DFT results

## Co₃PtSi₄ in Pm, No. 6
PET-OMat-S (machine-learned potential) results
VRH shear modulus G: 83.37 GPa
E_VRH: 217.3 GPa
VRH Poisson's ratio: 0.303
longitudinal sound velocity v_l (polycrystalline): 6.106 km s⁻¹
S-wave velocity of the polycrystalline material: 3.243 km s⁻¹
θ_D from the mean sound velocity: 462.7 K

## CdHgS₄Zn₂ in P3m1, No. 156
PBE+D3 results
E_f: -0.65 eV atom⁻¹

## S₄SnV in Cmmm, No. 65
MACE-MPA-0 (machine-learned potential) results
average volume per atom: 20.7 Å3/atom

## LaPO₄ (lanthanum phosphate) in I4₁/amd, No. 141
DFT-r2SCAN results
average volume per atom: 13.8 Å3/atom
experiment: LaPO4 (P21/c): volume = 12.74 Å³/atom (diffraction)

## As₄Na₄SbTa in I222, No. 23
HSEsol results
theoretical direct band gap: 1.741 eV

## omeiite (OsAs2) in Pnnm, +1.5% biaxial strain in the (010) plane, other dimensions held
DFT-PBEsol results
mean nearest-neighbour distance: 2.456 angstrom
min. Os–1NN distance: 2.456 angstrom
longest Os–neighbour distance in the first coordination sphere: 2.506 angstrom

## ice XI (water)
rev-vdW-DF2 results
average volume per atom: 9.7 Å3/atom
experiment: volume = 10.72 Å³/atom (diffraction)

## Ga₂InO₆Sc in R3, No. 146, keeping the ScAl₂InO₆ lattice
DFT-PBE results
average electron effective mass: 0.33 m₀